DFT results

Task: estimate the PET-OMat-S (machine-learned potential) result for HfZnNi (space group #107).
Answer: V/N 15.4 Å^3/atom

Q: What does DFT (r2SCAN) give for Rh2In3 (space group P-3m1) (-0.8% uniaxial strain along [0001])?
A: The V/N is 19.1 Å^3/atom.

Measurements on unstrained NiB (Cmcm) find a volume of 8.02 Å³/atom (diffraction).
Q: What does AM05 give for NiB (space group Cmcm) (-4.5% uniaxial strain along [010])?
A: The V/N is 7.7 Å^3/atom.

Task: estimate the mBEEF result for GaBAs2 (space group #160) (under biaxial strain of -0.5% in the (10-10) plane).
Answer: V/N 17.9 Å^3/atom

Task: estimate the DFT-PBEsol result for LuGa4N5 (space group #87).
Answer: V/N 10.3 Å^3/atom

Task: estimate the DFT (r2SCAN) result for K3TaTe4 (space group #217).
Answer: V/N 39.5 Å^3/atom

Q: What does r²SCAN+rVV10 give for Cu2CdPbSe2Te2 (space group #42) (at a pressure of 2 GPa)?
A: The V/N is 26.8 Å^3/atom.

Q: What does r²SCAN+rVV10 give for In2ZrTi (space group #99)?
A: The V/N is 21.4 Å^3/atom.

Task: estimate the r²SCAN+rVV10 result for Ta10CoRh (space group I4/mmm).
Answer: V/N 16.8 Å^3/atom

Task: estimate the DFT-PBEsol result for CaIrGe2 (space group #166).
Answer: V/N 19.0 Å^3/atom

When Zn2SiO4 (R-3) is measured, the volume is 12.42 Å³/atom (diffraction).
Q: What does hybrid DFT (HSE06) give for Zn2SiO4 (space group #74)?
A: The V/N is 9.8 Å^3/atom.

Q: What does DFT-PBEsol give for TaNb2W3 (space group #38)?
A: The V/N is 16.5 Å^3/atom.

Experimentally, FeB2 (P6/mmm) has a volume of 8.12 Å³/atom (diffraction).
Task: estimate the DFT-PBEsol result for FeB2 (space group #191).
Answer: V/N 7.1 Å^3/atom

Q: What does PET-OMat-S (machine-learned potential) give for InGaSTe2 (space group #9)?
A: The V/N is 33.0 Å^3/atom.

Q: What does SevenNet-l3i5 (machine-learned potential) give for NaHCl2 (space group #58)?
A: The V/N is 21.4 Å^3/atom.

Q: What does DFT (r2SCAN) give for RbSr2Ca3 (space group #123)?
A: The V/N is 53.5 Å^3/atom.

Measurements on unstrained Ti (P63/mmc) find a volume of 17.66 Å³/atom (diffraction).
Task: estimate the optB88-vdW result for omega-phase Ti (uniaxial strain ε = +1.5% along [0001]).
Answer: V/N 16.9 Å^3/atom

Task: estimate the DFT-PBEsol result for Mg4PdSn (space group #97).
Answer: V/N 20.9 Å^3/atom

Task: estimate the SevenNet-0 (machine-learned potential) result for ScCa2BiO6 (space group #146).
Answer: V/N 13.8 Å^3/atom

Task: estimate the rVV10 result for ZrSn2S4Se2 (space group #156) (at a pressure of 2 GPa).
Answer: V/N 23.2 Å^3/atom

Q: What does TM give for chalcopyrite BeGeN2 (under biaxial strain of -0.8% in the (100) plane)?
A: The V/N is 9.1 Å^3/atom.

When SiS2 (I-42d) is measured, the volume is 21.34 Å³/atom (diffraction).
Q: What does rev-vdW-DF2 give for SiS2 (space group #33)?
A: The V/N is 21.4 Å^3/atom.

Q: What does PET-OMat-S (machine-learned potential) give for W3Rh5 (space group #38) (at a pressure of 3 GPa)?
A: The V/N is 14.5 Å^3/atom.

Q: What does SevenNet-l3i5 (machine-learned potential) give for CdIn2GeSbAs3 (space group Cm) (+1.5% uniaxial strain along [010])?
A: The V/N is 29.8 Å^3/atom.

Task: estimate the r²SCAN+SOC result for CrIr (space group #51).
Answer: V/N 12.8 Å^3/atom

Task: estimate the DFT (r2SCAN) result for ScTaO4 (space group #88).
Answer: V/N 10.9 Å^3/atom

Task: estimate the DFT (LDA) result for Ge3SiO8 (space group #10).
Answer: V/N 8.9 Å^3/atom

Task: estimate the hybrid DFT (HSE06) result for LiFeZr2O6 (space group R3).
Answer: V/N 11.5 Å^3/atom

Task: estimate the DFT (r2SCAN) result for Zr2CSb (space group #194).
Answer: V/N 18.0 Å^3/atom

Measurements on unstrained BiSBr (Pnma) find a volume of 26.00 Å³/atom (diffraction).
Q: What does MACE-MPA-0+D3(BJ) (machine-learned potential) give for BiSBr (space group #11) (under biaxial strain of -0.8% in the (100) plane)?
A: The V/N is 30.1 Å^3/atom.

Task: estimate the hybrid DFT (HSE06) result for LaYCu2O4 (space group P-3m1) (1 + 1 superlattice).
Answer: V/N 16.7 Å^3/atom

Q: What does DFT (LDA) give for Li4SrP2 (space group R-3m)?
A: The V/N is 16.8 Å^3/atom.